First-principles data

When Li$_{3}$GdI$_{6}$ (C2/m) is calculated with DFT-HSE06, the calculated energy gap is 3.83 eV. We ran DFT-PBEsol on Pt$_{4}$Sn (P4/m) and found that its calculated energy gap is 0.00 eV. We ran HSE06+D3 on WS2 (P-6m2) and found that its calculated energy gap is 1.77 eV. Experimentally, WS2 (P-6m2) has an optical gap of 2.0 eV (film, 1 layer, photoluminescence). When MgZnSnIrSbO8 (P212121) is calculated with DFT-HSE06, the calculated energy gap is 1.85 eV. When SeO$_{2}$ (selenious anhydride) (Ama2) is calculated with G0W0 with spin-orbit coupling, the calculated energy gap is 5.63 eV. We ran DFT-r2SCAN on ZrV$_{2}$O$_{7}$ (zirconium pyrovanadate) (Pa$\bar{3}$) and found that its calculated energy gap is 2.98 eV. In experiments on ZrV2O7 (Pa-3), the optical gap is 2.05 eV (ceramic, 298 K, UV-vis absorption). We ran DFT-HSE06 on NaSiB$_{3}$ (R$\bar{3}$m) and found that its calculated energy gap is 3.40 eV. We ran DFT-r2SCAN on SrLaAlTiO$_{6}$ (I$\bar{4}$) and found that its calculated energy gap is 3.41 eV.